Computed values

When Fe3Al2Si (P-3m1) (-1% biaxial strain in the (0001) plane) is calculated with TASK, the calculated energy gap is 0.00 eV. We ran rev-vdW-DF2 on α-CF4 and found that its calculated energy gap is 9.25 eV. When C2H4Sb4 (Cc, monoclinic) (at 3 GPa) is calculated with HSE06+D3(BJ), the calculated energy gap is 0.00 eV. We ran HSE06 hybrid DFT on Y2CoPd3 (R-3m, rhombohedral) and found that its calculated energy gap is 0.00 eV. We ran r2SCAN+rVV10 on Sc4N2Te3 (Pnma) and found that its calculated energy gap is 1.27 eV. When rock-salt ZnS (Fm-3m, cubic) is calculated with HSE06 hybrid DFT, the calculated energy gap is 0.74 eV. Experiment gives ZnS (zinc blende, F-43m) a band gap of 3.7 eV. When Zr5Al2C3 (R-3m, rhombohedral) is calculated with r2SCAN meta-GGA, the calculated energy gap is 0.00 eV. We ran DD-r2SCANH on BaSrScSbO6 (R3) (on the lattice of BaSrScBiO6) and found that its calculated energy gap is 6.01 eV. When NaScTe2 (R-3m, rhombohedral) is calculated with GW (G0W0 from HSE06), the calculated energy gap is 1.91 eV. As measured, it has a band gap of 1.2 eV (powder, optical absorption). We ran HSE06+D3(BJ) on 1T-NbSe2 (P-3m1) (-1.2% uniaxial strain along [11-20]) and found that its calculated energy gap is 0.00 eV. When unstrained NbSe2 (P63/mmc) is measured, the band gap is 0 eV (a metal, no gap). When La2Sb2Te3 (R-3m, rhombohedral) is calculated with mBEEF, the calculated energy gap is 0.00 eV. We ran GGA-PBEsol on CmS2 (P2_1/m, monoclinic) (+1.6% uniaxial strain along [001], other dimensions held) and found that its calculated energy gap is 0.00 eV. We ran LDA+SOC on MnCoAl2 (P4/mmm, tetragonal) and found that its calculated energy gap is 0.00 eV. When Ca3In2O6 (I4/mmm) (at 6 GPa) is calculated with r2SCAN+D4, the calculated energy gap is 1.67 eV. We ran LAK on ScV2B6 (P6/mmm, hexagonal) (P6/mmm order with 42% unlike pairs) and found that its calculated energy gap is 0.00 eV. When CuTlS2 (P-4m2, tetragonal) is calculated with vdW-DF2, the calculated energy gap is 0.00 eV.